First-principles data

Crystal  Space group  lab value  Method  Remark  Result
Th2Se5  Pbcn  volume 24.07 Å³/atom (diffraction)  DFT-r2SCAN  -  average volume per atom 24.7 Å³ per atom
willemite (zinc orthosilicate)  -  a = 13.948, c = 9.315 Å (willemite)  r²SCAN+D3  -  lattice constant a 13.899 Å; lattice parameter c 9.269 Å
Fe$_{2}$BaSe$_{3}$  Pnma  -  rev-vdW-DF2  in its own antiferromagnetic order  total magnetic moment per atom 0.00 μ_B/atom
chromium heminitride  P$\bar{3}$1m  volume 9.97 Å³/atom (diffraction)  vdW-DF3-opt2  -  average volume per atom 9.5 Å³ per atom
heptachromium tricarbide  Pnma  -  r²SCAN+rVV10  -  Cr spin moment 1.11 μB
orthorhombic LaInO3  Pnma  a = 5.94, b = 8.216, c = 5.723 Å (295 K, diffraction, on the paper's own axes)  revTPSS  -  lattice constant a 5.974 Å; b-axis length 8.251 Å; lattice parameter c 5.730 Å
Ga$_{2}$Y  P6/mmm  a = 4.217, c = 4.111 Å (AlB2 type)  DFT (LDA)  -  lattice constant a 4.120 Å; lattice parameter c 3.985 Å
ZrCa$_{3}$Si$_{2}$O$_{9}$  P2$_{1}$/c  -  PBE0  -  lattice constant a 7.376 Å; b-axis length 10.201 Å; lattice parameter c 10.433 Å; β 91.16 degrees
Ta$_{2}$K$_{3}$AsSe$_{11}$  Cc  -  PBE0  -  lattice constant a 15.116 Å; b-axis length 13.404 Å; lattice parameter c 10.083 Å; β 99.44 degrees
tungsten(IV) telluride  Pmn2$_{1}$  -  vdW-DF-cx  without LO-TO splitting  highest phonon wavenumber at q = 0 (without LO–TO splitting) 234 cm^-1
dibarium titanate  P2$_{1}$/c  formation enthalpy -538 kcal/mol (298 K)  DFT-HSE06  -  ΔH$_{f}$ -3.13 eV per atom
zinc-blende ZnTe  -  shear modulus 23.5 GPa, Young's modulus 61.1 GPa, Poisson's ratio 0.31, C11 71.3 GPa (cubic), C12 40.7 GPa (cubic)  r²SCANh  -  isotropic shear modulus 25.6 GPa; polycrystalline Young's modulus E 65.5 GPa; ν (polycrystalline) 0.282; elastic tensor component C$_{11}$ 72.3 GPa; elastic tensor component C$_{12}$ 39.0 GPa; elastic tensor component C$_{13}$ 39.0 GPa
diphosphorus pentaselenide  P2$_{1}$/c  -  MS2  -  ΔH$_{f}$ -0.03 eV per atom
HgBaS$_{2}$  Pmc2$_{1}$  -  DFT-PBE  -  ΔH$_{f}$ -1.20 eV per atom
Ni3S2  R32  formation enthalpy -210 kJ/mol  r²SCAN+D4  -  ΔH$_{f}$ -0.46 eV per atom
B1 potassium fluoride  -  longitudinal speed of sound 4.63 km/s (rock salt, polycrystal), transverse speed of sound 2.609 km/s (rock salt, 298 K, Hill average of single-crystal constants, ultrasonic pulse), Debye temperature 336 K (from elastic constants at 4.2 K)  DFT-PBEsol  -  longitudinal sound velocity 4.71 km s⁻¹; v$_{T}$ 2.65 km s⁻¹; θ$_{D}$ 327 K
β-pyrochlore Os$_{2}$RbO$_{6}$  -  -  rVV10  -  total magnetic moment per atom 0.00 μ_B/atom
Zr5Pb3  P63/mcm  formation enthalpy -404.8 kJ/mol, or -0.5244 eV/atom (high-temperature direct synthesis calorimetry)  BLYP  -  ΔH$_{f}$ -0.16 eV per atom
AuLaSb$_{2}$  P4/nmm  -  optB88-vdW  -  ΔH$_{f}$ -0.78 eV per atom
D024 TiPd3  P63/mmc  formation enthalpy -260 kJ/mol (powder, direct synthesis calorimetry)  optB88-vdW  -  ΔH$_{f}$ -0.66 eV per atom
zinc-blende aluminum monophosphide  -  bulk modulus 95 GPa  vdW-DF2  -  incompressibility 75 GPa
cubic spinel zinc gallium oxide  -  -  DFT-r2SCAN  the highest of several  longitudinal optical phonon frequency at the Γ point 670 cm^-1
NaCl-type argentous fluoride  -  formation enthalpy -48.5 kcal/mol (NaCl type, 298 K)  revPBE  -  ΔH$_{f}$ -0.90 eV per atom
Bi4Si3O12  I-43d  -  HSE06+D3  -  electronic part of the relative permittivity (ε$_{el}$) 3.79
gamma-copper monoiodide  -  refractive index 2.35 (marshite, at 589 nm)  DFT-PBEsol  of the electrons alone, at long wavelengths  refractive index n 2.59; birefringence δ 0.000
tenorite (copper monoxide)  -  volume 10.13 Å³/atom (diffraction)  MS2  -  average volume per atom 10.8 Å³ per atom
rock-salt ZrN  Fm-3m  formation enthalpy -365.3 kJ/mol (fcc metal lattice, 298 K)  PET-OMat (a learned potential that was trained on PBE), at its own relaxed structure and not DFT's  -  ΔH$_{f}$ -1.76 eV per atom
barium yttrium tantalate  Fm$\bar{3}$m  -  r²SCAN+D4  -  average volume per atom 15.1 Å³ per atom
sillenite Bi$_{12}$GeO$_{20}$  -  C44 25.5 GPa (cubic, single crystal)  PBE+D3  -  elastic tensor component C$_{33}$ 122 GPa; elastic tensor component C$_{44}$ 26.5 GPa; elastic tensor component C$_{66}$ 26.5 GPa
cubic indium monophosphide  F$\bar{4}$3m  band gap 1.35 eV (300 K)  DFT-PBE  -  calculated min. direct gap 0.44 eV
CeB6  Pm-3m  formation enthalpy -351.6 kJ/mol (298 K)  r²SCAN+D3  -  ΔH$_{f}$ -0.58 eV per atom
CuHgSe$_{2}$O$_{6}$  P2$_{1}$/c  volume 14.51 Å³/atom (293 K, diffraction)  DFT-PBEsol  -  average volume per atom 14.7 Å³ per atom